First-principles data

tungsten, (111) thin film, ca. 7 Å thick; optB86b-vdW; computed band gap Eg 0.00 eV
marcasite iron ditelluride (001) (space group Pnnm), 9.7-Å-thick slab; GGA-PBE (remark: doubtful); DOS within ~0.2 eV of EF 0.855 states/eV per atom
orthorhombic AgAsK2 (space group Cmcm), point defect Sn(As), 25% Sn substitution; GGA-PBE; net magnetic moment of the simulation cell (spin only) 1 Bohr magnetons; highest spin magnetic moment among all atomic sites 0.151 Bohr magnetons
V2RuIrO8 (space group P2/m); DFT-LDA; average volume per atom 9.8 A^3/atom
monoclinic BiSbSeTe2 (space group P2/m), isolated sheet, number of layers: 1; optB88-vdW; valence band maximum below the vacuum level 5.34 eV
CInZr2 MAX phase; SevenNet-l3i5 (machine-learned potential); average volume per atom 18.7 A^3/atom
ScB2N3 (space group C2/m), (100) surface, 15.9 Å film; DFT-LDA; workfunction 4.78 eV
NiAs-type chromium antimonide (11-20), 8.0-Å-thick slab; GGA-PBE; net magnetic moment μ 1.51 μB/atom
monoclinic Cd2HgS3 (space group Cm); GGA-PBE; lattice parameter a 7.279 Å; unit cell dimension b 12.61 Å; unit-cell parameter c 4.206 Å
hexagonal C7Mo6W (space group P-6m2); PET-MAD-S 1.6 (machine-learned potential); elastic stiffness c44 138.0 GPa; Hill-averaged Poisson ratio 0.255
rhombohedral ordered Sc0.5In0.5N (space group R-3m), neutral point defect V(N) (next to 3 In and 3 Sc), supercell size: 32 atoms, reference: pure elements; GGA-PBE; E_form 2.10 eV
orthorhombic ordered Hf0.5Ti0.5Si2 (110) (space group F222), 4.3-Å-thick slab; RPBE; workfunction 3.26 eV
cubic Ag3AuMg4 (space group Im-3m), point defect Cu(Mg), on 1 of 16 sublattice sites; GGA-PBEsol (remark: doubtful); energy of substitution 0.90 eV
3R-MoSSe, isolated sheet, 3-layer; r²SCAN; computed minimum vertical band gap 0.636 eV
WMoSe2S2 (space group P3m1), neutral W vacancy (next to 6 S), 36-atom cell; r2SCAN+rVV10; average outward relaxation of the first-neighbor shell around the defect 0.039 Å; maximum change in position of a host atom 0.327 Å
covellite CuS (space group P63/mmc), N substituting for S (4-fold site), 5.56% N; GGA-PBEsol; DOS within ~0.4 eV of EF 0.329 states/eV per atom
Ba2FeTaO6 (space group P4/mmm); r²SCAN (remark: not the ground state); average volume per atom 13.5 A^3/atom
orthorhombic ordered K0.5Na0.5Ta0.5Nb0.5O3 (space group Pmm2); vdW-DF2; CBM effective mass 0.42 m_0
rhombohedral ordered Hf0.6Zr0.4C (space group R-3m), point defect N(C) (next to 6 Zr), 6.67% N substitution; GGA-PBE; DOS within ~0.4 eV of EF 0.151 states/eV per atom
Ta2Nb2CN3 (space group P3m1), (11-20) surface, 7.5 Å film; GGA-PBE; E_surf 2.83 J m-2
orthorhombic KLaO6Si2 (space group Pmn21); PBE+D3(BJ) (remark: doubtful: it includes the strain energy of another functional's geometry); E_form -2.61 eV atom⁻¹
monoclinic O8TiV2W (space group Pm); PET-OMat-S (machine-learned potential); Voigt–Reuss–Hill shear modulus 73.21 GPa; VRH-averaged elastic modulus E 195.0 GPa
hexagonal MoN2Nb (space group P-6m2); r²SCAN; DOS within ~0.2 eV of EF 0.454 states/eV per atom; Fermi velocity averaged over the Fermi surface 4.789 10⁵ m/s
tetragonal Bi2OSr4 (space group I4/mmm); MACE-MPA-0+D3(BJ) (machine-learned potential); average volume per atom 30.8 A^3/atom
rutile-type zirconia (001), 8.1-Å-thick slab; DFT-LDA; computed band gap Eg 3.04 eV [measured: bulk ZrO2 (P21/c): band gap = 5.5 eV]
orthorhombic tin monoxide (space group Pmn21), isolated sheet, 3-layer; PET-OMAD-S+D3(BJ) (machine-learned potential); cleavage energy Ecl 0.63 J m-2
In2AlAs2Sb (space group Imm2); GGA-PBE; E_form -0.23 eV atom⁻¹
monoclinic ordered In0.6Ga0.4Sb (space group C2); GGA-PBEsol; shortest interatomic contact 2.652 Å
tetragonal Al4CoNi3 (space group P4/mmm), +1.5% biaxial strain in the (001) plane; GGA-PBE; DOS within ~0.4 eV of EF 0.558 states/eV per atom
orthorhombic AsBrSn2 (space group Pmn21), isolated sheet, number of layers: 1; GGA-PBE; valence band maximum below the vacuum level 5.30 eV
brannerite-type cadmium metavanadate; GGA-PBEsol; shortest interatomic contact 1.678 Å
ordered AlTe0.5Se0.375S0.125, isolated sheet; DFT-LDA (remark: doubtful: it includes the strain energy of another functional's geometry); mixing enthalpy ΔH_mix with respect to Al2TeSe and Al2TeS in the same 2D structure -0.649 meV/atom